DFT results

- monoclinic BaNi₂Si₂ in #12: PBEsol atomic volume 19.0 Å³/atom [measured: BaNi2Si2 (Cmcm): volume = 19.70 Å³/atom (diffraction)]
- trigonal Cd₂Hg₄STe₅ in #156: LDA atomic volume 32.2 Å³/atom
- trigonal HfTaNbC₃ in #156: PBEsol atomic volume 11.4 Å³/atom
- BaSr3CaTe5 in Cm: MACE-MPA-0 (machine-learned potential) atomic volume 38.1 Å³/atom
- SnSi3 in P-4m2, at 1 GPa: HSE06 atomic volume 23.0 Å³/atom
- rhombohedral ordered Sr₁.₇₅Ca₀.₂₅As in #160: PBEsol atomic volume 41.9 Å³/atom
- monoclinic HgAl₂Se₂ in #12: r2SCAN atomic volume 28.1 Å³/atom
- SnSi6C in P-42m, -2.4% biaxial strain in the (001) plane: HSE06 atomic volume 18.0 Å³/atom
- tetragonal HfFePt₂ in #123: PBEsol (remark: doubtful: it relaxed to a cell whose proportions differ from the given one's by over 8%) atomic volume 15.0 Å³/atom
- tetragonal Nb₂MoAu in #123: TPSS atomic volume 17.3 Å³/atom
- monoclinic ordered Cs₀.₄Li₀.₆At in #12, (100) biaxial strain, ε = +1.2%: PBEsol atomic volume 40.7 Å³/atom
- BaCd2C3N6 in C2/m: PET-OMAD-S (machine-learned potential) atomic volume 14.8 Å³/atom